Computed values

SiGe₃O₈ (C2), +2% uniaxial strain along [010], other dimensions held by DFT (r2SCAN) => directional harmonic mean hole mass ⟨1/mh*⟩⁻¹ 2.771 m_0, E_strained − E_unstrained 0.376 meV atom⁻¹, uniaxial stress (+ tensile, − compressive) 0.848 GPa
Pb₂TiSnO₆ (Fm3̄m), +1% uniaxial strain along [110] by DFT (PBE) (remark: doubtful) => directional harmonic mean hole mass ⟨1/mh*⟩⁻¹ 1.809 m_0
wurtzite CdS (P6₃mc) by DFT (r2SCAN) => directional harmonic mean hole mass ⟨1/mh*⟩⁻¹ 0.423 m_0; vs observed: hole mass 0.8 m_e (wurtzite)
phenacite-type Ge₃N₄ by DFT (PBE) => directional harmonic mean hole mass ⟨1/mh*⟩⁻¹ 7.020 m_0
BaSrTi₂O₆ (R3m) by optB88-vdW => directional harmonic mean hole mass ⟨1/mh*⟩⁻¹ 1.374 m_0
Ga₅Al₃Se₈ (P3m1), -2% biaxial strain in the (0001) plane by r²SCAN+rVV10 => directional harmonic mean hole mass ⟨1/mh*⟩⁻¹ 0.449 m_0
CdGa₂S₄ (Fd3̄m), +2.4% uniaxial strain along [001], other dimensions held by mBJ (remark: doubtful) => directional harmonic mean hole mass ⟨1/mh*⟩⁻¹ 0.858 m_0; vs observed: unstrained CdGa2S4 (I-4): hole mass 0.59 m_e (single crystal, 10 K, analysis of measured exciton spectra)
C-type Lu₂Si₂O₇, -1% biaxial strain in the (010) plane by DFT (PBEsol) => directional harmonic mean hole mass ⟨1/mh*⟩⁻¹ 2.774 m_0, E_strained − E_unstrained 2.219 meV atom⁻¹, half-trace of the in-plane stress tensor (compression negative) -2.593 GPa
Ga₂AlSbAs₂ (Cm), -2% biaxial strain in the (001) plane by DFT (LDA) => directional harmonic mean hole mass ⟨1/mh*⟩⁻¹ 0.117 m_0, E_strained − E_unstrained 7.845 meV atom⁻¹, half-trace of the in-plane stress tensor (compression negative) -2.668 GPa
WMo₃O₁₂ (Pm), -1.5% uniaxial strain along [100] by vdW-DF-cx => directional harmonic mean hole mass ⟨1/mh*⟩⁻¹ 1.696 m_0
In₃GaSe₃S, 2D form, +1.2% biaxial strain in its plane by DFT (r2SCAN) (remark: doubtful) => directional harmonic mean hole mass ⟨1/mh*⟩⁻¹ 4.978 m_0
Al2SeS (P63mc) by PBE+D3(BJ) => directional harmonic mean hole mass ⟨1/mh*⟩⁻¹ 0.512 m_0, G_VRH 19.40 GPa, E_Hill 48.57 GPa, C11 101.2 GPa, C12 26.98 GPa
HfTiO₄ (Pmn2₁), at 10 GPa by optB88-vdW => directional harmonic mean hole mass ⟨1/mh*⟩⁻¹ 1.924 m_0
TiO₂(B), -1.5% biaxial strain in the (001) plane by GFN1-xTB (tight binding) (remark: doubtful) => directional harmonic mean hole mass ⟨1/mh*⟩⁻¹ 2.798 m_0; vs observed: unstrained TiO2 (anatase, I41/amd): hole mass 0.8 m_e (298 K)
Cs2TaNbO6 (Pmm2), -3.6% biaxial strain in the (001) plane by WC (remark: doubtful) => directional harmonic mean hole mass ⟨1/mh*⟩⁻¹ 1.481 m_0
InSbSe₃ (R3m), -0.75% biaxial strain in the (0001) plane by rVV10 => directional harmonic mean hole mass ⟨1/mh*⟩⁻¹ 0.370 m_0, E_strained − E_unstrained 0.837 meV atom⁻¹, half-trace of the in-plane stress tensor (compression negative) -0.662 GPa
GaSBr (Pmmn) by DFT (r2SCAN) (remark: doubtful) => directional harmonic mean hole mass ⟨1/mh*⟩⁻¹ 0.671 m_0
InGa₃Al₂N₆ (Cm), -1.5% biaxial strain in the (001) plane by DFT (LDA) => directional harmonic mean hole mass ⟨1/mh*⟩⁻¹ 0.639 m_0, E_strained − E_unstrained 5.890 meV atom⁻¹, half-trace of the in-plane stress tensor (compression negative) -5.446 GPa
GaAlSb2 (P3m1) by WC => directional harmonic mean hole mass ⟨1/mh*⟩⁻¹ 0.077 m_0
SnSi3O8 (Pmmm), +2% biaxial strain in the (001) plane by DFT (PBEsol) => directional harmonic mean hole mass ⟨1/mh*⟩⁻¹ 1.362 m_0, half-trace of the in-plane stress tensor (compression negative) 13.88 GPa
InScO₃ (P3m1), -1.2% biaxial strain in the (11-20) plane by vdW-DF-cx (remark: doubtful) => directional harmonic mean hole mass ⟨1/mh*⟩⁻¹ 1.253 m_0
MgZn₅O₆ (Cm) by WC => directional harmonic mean hole mass ⟨1/mh*⟩⁻¹ 0.588 m_0
GaScN₂ (P3m1), on the lattice of GaAlN2 by DFT (PBEsol) (remark: doubtful) => directional harmonic mean hole mass ⟨1/mh*⟩⁻¹ 3.939 m_0
Zn₄S₃Se (Pm), +1.5% uniaxial strain along [001] by DFT (LDA) => directional harmonic mean hole mass ⟨1/mh*⟩⁻¹ 0.390 m_0, E_strained − E_unstrained 1.140 meV atom⁻¹, uniaxial stress (+ tensile, − compressive) 1.301 GPa